Calculated properties

filled skutterudite LaFe₄P₁₂, (001) biaxial strain, ε = +1.5%
functional: LDA
mean atomic volume: 13.8 A^3/atom
experimental value: unstrained LaFe4P12 (Im-3): volume 14.13 Å³/atom (diffraction)

calcite-type indium orthoborate in R3̄c
functional: r2SCAN
mean atomic volume: 10.5 A^3/atom
experimental value: volume 10.36 Å³/atom (296 K, diffraction)

SeICl in R-3
functional: PBEsol
mean atomic volume: 39.9 A^3/atom

GaAlP2 in Cm, Cm order with 44% unlike pairs
functional: MACE-MPA-0+D3(BJ) (machine-learned potential)
mean atomic volume: 20.3 A^3/atom